formula; space group; case; theory; remark; result; experiment
MoNbS4; C2/m; two-dimensional structure, thickness 1 layer; r2SCAN+rVV10; -; average DOS within approximately ±0.2 eV of the Fermi level 0.474 states/eV per atom; -
bismuth telluride; -; neutral vacant tellurium site (Va(Te)) (3-fold site) in a sheet, simulation box of 35 atoms; DFT (PBE); -; valence band maximum below the vacuum level 4.87 eV; -
wolframite-type scandium tantalate; P2/c; -; DFT (PBEsol); -; formation energy from the elements -3.28 eV/atom; -
ferroelectric LiNbO3; R3c; (11-20) surface, 7.8 Å film; DFT (PBE); -; valence band maximum below the vacuum level 7.19 eV; -
CrB-type yttrium monosilicide; -; -; DFT (PBE); -; "a 4.280 Å; length of lattice vector b 10.56 Å; c-axis lattice parameter 3.837 Å; crystal density 4.481 g/cm^3; mean NN distance 2.728 Å; minimum distance between any two atoms 2.503 Å"; a = 4.251, b = 10.526, c = 3.826 Å (on the paper's own axes), density 4.5 g/cm³ (Bf)
NbTaC; C2/m; nitrogen incorporated on the carbon sublattice (N(C)), biaxial ε_∥ = +1.5% on (11-20), doping level 1/8; DFT (PBE); doubtful; substitution energy E_sub -0.83 eV; -
TaNO; C2/m; (110) surface, 11.1 Å film; DFT (PBEsol); -; conduction band minimum below the vacuum level 4.35 eV; -
SnHgCO(11-20) surface; R3m; thickness t = 3.6 Å; r2SCANh; -; valence band maximum below the vacuum level 5.72 eV; -
zinc blende gallium antimonide; F-43m; -; WC; -; calculated smallest direct gap 0.223 eV; band gap 0.72 eV (cubic, 300 K)
NbHfC2; R-3m; titanium incorporated on the niobium sublattice (Ti(Nb)), 1/7 substitution; DFT (r2SCAN); -; substitution energy E_sub -0.60 eV; -
cubic perovskite strontium metasilicate; -; neutral vacant strontium site (Va(Sr)), simulation box of 40 atoms; DFT (r2SCAN); -; "average outward displacement of the defect's nearest neighbors 0.013 Å; largest displacement of a host atom 0.089 Å"; -
CuAl(110) surface; P4/mmm; thickness t = 14.0 Å; SevenNet-l3i5 (machine-learned potential); -; surface energy 1.20 J/m^2; -